Crystal; Space group; Case; Functional; Remark; Result; experiment
ordered In0.75Ga0.25Te; -; sheet, uniaxially strained by +0.75% along a shortest lattice vector; PET-OMAD-S (machine-learned potential); -; "E_strained − E_unstrained 0.277 meV per atom; uniaxial stress (tension positive) 0.302 N/m"; -
GeHf3O8; Cmmm; -; r²SCAN; -; "volumetric mass density 9.819 g/cc; average nearest-neighbor distance ⟨dNN⟩ 2.127 angstrom; unit cell dimension a 7.070 angstrom; cell length b 9.993 angstrom; unit-cell parameter c 3.524 angstrom; mean bond length between the Ge site and its 8 nearest neighbours 2.110 angstrom"; -
C4H7BrINS2; Cc; uniaxial strain ∥ [100]: -1.5%; r²SCAN+D3(BJ); -; theoretical VBM–CBM gap 2.68 eV; -
Mg3Hg2Se5; R3m; -; r²SCAN; -; electron effective mass 0.09 mₑ; -
CdGe2O5; P-1; -; revPBE0; -; theoretical VBM–CBM gap 4.34 eV; -
Ru4Pd5; I4/mmm; -; r²SCAN; -; "elastic stiffness c33 361.5 GPa; elastic stiffness c44 133.2 GPa; ν (Hill average) 0.303; vL (polycrystal) 5.585 km s⁻¹; shear sound speed (polycrystalline) 2.970 km s⁻¹; Debye temperature from elastic wave velocities 407.0 K"; -
BiScTe3; R3m; -; PET-OMAD-S (machine-learned potential); -; heat of formation -0.33 eV atom⁻¹; -
SC16 gallium arsenide; -; +2.4% (001) biaxial strain; LDA; -; theoretical VBM–CBM gap 0.00 eV; unstrained GaAs (zincblende, F-43m): band gap = 1.42 eV (300 K, spectroscopic ellipsometry)
GaInS3; Cmc21; uniaxial strain ∥ [001]: +0.5%; r²SCAN+D3(BJ); -; "longest center-to-vertex distance in the In coordination polyhedron 2.678 angstrom; average transverse strain -0.111 %"; -
ordered KLi2Sb0.5As0.5; Pmm2; +0.75% (001) biaxial strain; PBEsol+D3(BJ); -; atomic volume 22.9 Å³ per atom; -
Pd2Sn3; P-3m1; -; LDA; doubtful: it includes the strain energy of another functional's geometry; heat of formation -0.34 eV atom⁻¹; -
BiInTe2; C2/c; -; r²SCAN; -; DOS within ~0.2 eV of EF 0.352 states/eV per atom; -
antifluorite magnesium germanide; Fm-3m; uniaxial strain ∥ [001]: +1%; r²SCAN; -; "median optical transition energy 3.222 eV; E_strained − E_unstrained 0.735 meV per atom; uniaxial stress σ (positive in tension) 1.168 GPa"; -
MoPt4; I4/mmm; -; EAM (force field); -; atomic volume 15.2 Å³ per atom; -
As5P3; P1; P1 site ordering, fraction of unlike pairs = 42%; r²SCAN+D3(BJ); -; "volumetric mass density 4.407 g/cc; average nearest-neighbor distance ⟨dNN⟩ 2.317 angstrom; unit cell dimension a 5.750 angstrom; cell length b 5.776 angstrom; unit-cell parameter c 5.777 angstrom"; -
CdS2Sn4Te3; I4/mmm; keeping the PbSn4S2Te3 lattice; PBEsol; -; DOS within ~0.2 eV of EF 0.247 states/eV per atom; -
AuLaO2; P2/c; -; r²SCAN; -; atomic volume 18.2 Å³ per atom; -
Au2Ni5Rh4; P-1; -; HSE06; doubtful: the cell isn't fully relaxed; theoretical VBM–CBM gap 0.00 eV; -
HgInLaTe3; Cmcm; -; BEEF-vdW; -; compression modulus 18 GPa; -
BaPbTe2; P4/mmm; -; TASK; doubtful; directionally averaged hole effective mass (harmonic mean) 0.579 mₑ; -
Pt5W; P4/mmm; at 4 GPa; OFR2; -; atomic volume 15.0 Å³ per atom; -
CaCoSb2; P4/nmm; -; MACE-MPA-0 (machine-learned potential); -; atomic volume 23.7 Å³ per atom; -
BaHfNb2O8; P-3m1; -; r²SCAN; -; compression modulus 66 GPa; -
BiLi5O5; C2/m; -; AM05; -; theoretical minimum direct band gap 1.862 eV; -